DFT results

PBEsol predicts that Ti₆CrSb₂ (titanium chromium antimonide) (No. 38) (-2% uniaxial strain along [001]) has a unit cell dimension a of 3.396 angstrom, a b lattice parameter of 12.74 angstrom, a lattice parameter c of 7.112 angstrom, a density of 6.292 g/cm^3, a mean distance to the closest neighbouring atom of 2.615 angstrom and a minimum distance from Sb to its nearest neighbors of 2.796 angstrom.
Measurements on RbCdF3 (Pm-3m) find a = 4.398 Å and a density of 4.971 g/cm³ (perovskite (cubic), 298 K, X-ray). HSE06 gives cubic RbCdF₃ a unit cell dimension a of 4.457 angstrom, a density of 4.780 g/cm^3 and a mean distance to the closest neighbouring atom of 2.413 angstrom.
HSE06 predicts that HfV₃O₆ (hafnium vanadium oxide) (No. 148) has a unit cell dimension a of 7.737 angstrom, a lattice parameter c of 13.59 angstrom, a density of 6.042 g/cm^3, a mean distance to the closest neighbouring atom of 1.900 angstrom, a minimum distance from V to its nearest neighbors of 1.868 angstrom and a maximum distance from V to its first-shell neighbors of 2.242 angstrom.
r²SCAN+D3(BJ) gives C₂₀H₁₀N₄S₂ (No. 2) a unit cell dimension a of 3.771 angstrom, a b lattice parameter of 7.034 angstrom, a lattice parameter c of 15.03 angstrom, a density of 1.550 g/cm^3, a mean distance to the closest neighbouring atom of 1.201 angstrom and a minimum distance from H to its nearest neighbors of 1.022 angstrom.
PBEsol gives Cr3Al4 (I4/mmm) (-0.8% biaxial strain in the (001) plane) a unit cell dimension a of 2.967 angstrom, a lattice parameter c of 20.88 angstrom, a density of 4.768 g/cm^3, a mean distance to the closest neighbouring atom of 2.510 angstrom, a minimum distance from Cr to its nearest neighbors of 2.418 angstrom and a maximum distance from Cr to its first-shell neighbors of 2.653 angstrom.
r2SCAN gives CaMgY₂O₈ (calcium magnesium yttrium oxide) (No. 8) a unit cell dimension a of 13.65 angstrom, a b lattice parameter of 3.672 angstrom, a lattice parameter c of 6.567 angstrom, a density of 3.997 g/cm^3, a mean distance to the closest neighbouring atom of 1.886 angstrom and a β angle of the conventional unit cell of 110.9 °.
r2SCAN gives TaWMo₂C₄ (tantalum tungsten molybdenum carbide) (No. 156) a unit cell dimension a of 2.945 angstrom, a lattice parameter c of 11.37 angstrom, a density of 11.76 g/cm^3, a mean distance to the closest neighbouring atom of 2.199 angstrom, a minimum distance from W to its nearest neighbors of 2.183 angstrom and a maximum distance from W to its first-shell neighbors of 2.217 angstrom.
PBEsol predicts that MnGe₄Se₅ (No. 79) (remark: not the ground state) has a unit cell dimension a of 8.723 angstrom, a lattice parameter c of 5.529 angstrom, a density of 5.844 g/cm^3 and a mean distance to the closest neighbouring atom of 2.677 angstrom.